Simulation summary

* wurtz-stannite Li2CdGeO4: DFT-PBEsol volume per atom 11.6 Å^3/atom; vs lab value: volume = 11.65 Å³/atom (diffraction)
* RbKBa6 intermetallic [P-6m2]: DFT (r2SCAN) volume per atom 70.9 Å^3/atom
* zinc-blende GaN [F-43m]: PET-OMAD-S (machine-learned potential) volume per atom 11.4 Å^3/atom; vs lab value: GaN (P63mc): volume = 11.52 Å³/atom (diffraction)
* HfGe2N4 [Fd-3m]: PET-OMat-S+D3(BJ) (machine-learned potential) volume per atom 11.2 Å^3/atom